compound; symmetry; functional; remark; result; measured
intermetallic La3RuIn; P63/mmc; r2SCAN; -; "rigidity modulus 25.7 GPa; E 64.2 GPa; Poisson coefficient 0.25; ρ 6.98 g/cc; K 42.6 GPa; universal elastic anisotropy index 0.06"; -
intermetallic La3Cu3Al; Cmcm; r2SCAN; -; "imaginary part of the dielectric constant due to interband transitions at 0.5 eV 95; imaginary part of the dielectric constant due to interband transitions at 0.75 eV 72; imaginary part of the dielectric constant due to interband transitions at 1 eV 50; imaginary part of the dielectric constant due to interband transitions at 1.25 eV 40; imaginary part of the dielectric constant due to interband transitions at 1.5 eV 29; imaginary part of the dielectric constant due to interband transitions at 2 eV 19"; -
ordered Hf0.5Zr2.5Zn2; P4/mmm; r2SCAN; -; "first-neighbor distance r(Zr–Zn) 2.87 angstrom; first-neighbor distance r(Hf–Zr) 3.14 angstrom"; -
MnCo3C; Pm-3m; r2SCAN; -; "mean Bader basin volume V_Bader of Mn 11.4 Å^3; mean Bader basin volume V_Bader of Co 11.1 Å^3; mean Bader basin volume V_Bader of C 8.1 Å^3"; -
intermetallic Y4NiPt3; Pmm2; r2SCAN; -; "mean Bader basin volume V_Bader of Y 15.6 Å^3; mean Bader basin volume V_Bader of Ni 23.3 Å^3; mean Bader basin volume V_Bader of Pt 29.3 Å^3"; -
ThS2Cl2; C2/m; HSE06; -; "calculated min. direct gap 3.02 eV; calculated band gap including spin-orbit coupling 2.98 eV; calculated lowest direct bandgap including spin-orbit interaction 3.02 eV"; -
Sc2GeSe; R-3m; r2SCAN; metallic, and in good metals electrons carry most of the heat; "electronic part of the thermal conductivity at 300 K derived from the electrical resistivity via the W–F law 29 W/(m K); B/G ratio 1.57; longitudinal elastic wave velocity (v_l) 5.54 km/s; transverse sound velocity 3.25 km/s; mean acoustic wave velocity 3.60 km/s; Debye temperature θ_D 389 K; glass limit of κ_lat 0.88 W/(m K)"; -
Sr2YCu3O6; P4/mmm; r2SCAN+U; -; "average QTAIM charge of Sr 1.60 e; average QTAIM charge of Y 2.23 e; average QTAIM charge of Cu 0.86 e; average QTAIM charge of O -1.33 e"; -
intermetallic CrAl2; Pnma; r2SCAN; -; "C44 86.4 GPa; C55 58.4 GPa; C66 102 GPa"; -
C18H15Br2Sb; Fdd2; r2SCAN+rVV10; -; E_form 0.0 eV atom⁻¹; -
AgPaV2O8; P-3m1; r2SCAN; -; "electron effective mass m_n* (density of states) 5.3 m0; effective conduction band density of states (300 K) 3.1e+20 cm^-3; splitting between the lowest and second-lowest conduction bands 0.00 eV; hole effective mass m_p* 9.5 m0; m*_DOS,h 19 m0; VB effective density of states at 300 K 2e+21 cm^-3"; -
Tl3Pb2PaS6 (thallium lead protactinium sulfide); C2/m; r2SCAN+rVV10; -; volume 27 Å³ per atom; -
BeCdGe2As4; I-4; r2SCAN shifted to the HSE06 gap; -; "ordinary-ray index of refraction at a wavelength of 589 nm 4.22; refractive index along the c axis at 589 nm 4.21"; -
SrPd5Sb3 (strontium palladium antimonide); Cmcm; r2SCAN; -; "C_abs/V of a small sphere in water (400–700 nm) 27 μm²/μm³; C_abs/V of a small sphere in water (700–1350 nm) 5.6 μm²/μm³"; -
intermetallic Hf3Ti4Sn2; C2/m; r2SCAN; -; B_0 112 GPa; -
Tl2UPu2S6 (thallium uranium plutonium sulfide); C2/m; r2SCAN+rVV10; -; "depth of the other spin channel's band edge below the valence band maximum 1.47 eV; spin splitting between the conduction band edges 0.77 eV"; -
intermetallic Sc4Co; I41/amd; r2SCAN; -; "reflectance at a wavelength of 450 nm 50 %; reflectance at a wavelength of 550 nm 51 %; reflectance at a wavelength of 633 nm 50 %; reflectance at a wavelength of 650 nm 49 %"; -
C10H6CuN4NiS4; P42/mmc; r2SCAN+rVV10; -; volume 14 Å³ per atom; volume 14.45 Å³/atom (298 K, diffraction)
intermetallic ScAu; P21/m; r2SCAN; -; "unscreened Drude plasma frequency ħω_p 3.95 eV; smallest principal Drude plasma energy ħω_p 3.19 eV; first (lowest) plasmon energy 12.11 eV; Q_LSP (−ε′/ε″) at 633 nm 0.57; α_s (opaque sample) 40 %; daylight transmittance of a 10 nm film 38 %"; -
SrZnGa2; Pnma; r2SCAN; -; "Sr-4d N(E_F) per eV per Sr atom 0.39; Zn-3d N(E_F) per eV per Zn atom 0.012; Ga-4s N(E_F) per eV per Ga atom 0.029; Ga-4p N(E_F) per eV per Ga atom 0.45"; -
intermetallic Sc6RhIn5; Cmmm; r2SCAN; -; density of states at the Fermi level 0.53 per eV per atom; -
KCaSbI6; P312; r2SCAN+rVV10 shifted to the HSE06 gap; -; "photon energy at which the direct absorption coefficient reaches 1 μm⁻¹ 3.14 eV; calculated absorption onset relative to the band gap 0.00 eV; photon energy at which the direct absorption coefficient reaches 10 μm⁻¹ 3.20 eV; direct absorption coefficient at 589 nm 0.00 per μm; photovoltaic efficiency limit of a 0.5 μm film from direct optical transitions 3.2 %"; -
intermetallic ZrPd6Au5; Cmmm; r2SCAN; -; density of states at the Fermi level 0.34 per eV per atom; -
Ni6InSi (nickel indium silicide); P4/mmm; r2SCAN; -; largest sphere-integrated spin magnetic moment 0.45 μ_B; -
Pd8Au2As; P4/mmm; r2SCAN; -; "n(As 4p) per atom summed over filled states 3.3; centroid of the occupied As 4p PDOS (E_F = 0) -5.17 eV"; -
Y3Ag3TiSe8 (yttrium silver titanium selenide); R-3m; r2SCAN+rVV10 shifted to the HSE06 gap; -; "ordinary-ray index of refraction at a wavelength of 589 nm 3.39; refractive index along the c axis at 589 nm 3.25"; -
C7H7NO6Zn; C2/c; HSE06; -; "calculated min. direct gap 4.82 eV; calculated band gap including spin-orbit coupling 4.79 eV"; -
Ba2GeBi2; P21/c; r2SCAN+rVV10; -; m_e* 0.45 m0; -
Ag6InSb (silver indium antimonide); P4/mmm; r2SCAN; -; "magnitude of the Sb quadrupole coupling constant 37.2 MHz; Sb NQR frequency ν_NQR (highest line) 11.1 MHz"; -
La4BiNS2; Cmcm; r2SCAN+rVV10; -; "plasma energy 2.06 eV; v_F,rms 3.18 ×10⁵ m/s; product of resistivity and mean free path 38.1 ×10⁻¹⁶ Ω m²; minimum plasma frequency 1.27 eV; largest principal value of ω_p 2.43 eV; ρ × λ (best axis) 27.5 ×10⁻¹⁶ Ω m²"; -
Rb5AuCl4 (rubidium gold chloride); I4/mmm; r2SCAN+rVV10; -; hole eff. mass (ab plane) 0.72 m0; -
YCoAl2; Cmcm; r2SCAN; -; "V_zz(Al) 2.42 ×10²¹ V/m²; asymmetry parameter η of the Al EFG tensor 0.15; magnitude of the Al quadrupole coupling constant 8.57 MHz; Al NQR frequency ν_NQR (highest line) 2.56 MHz"; -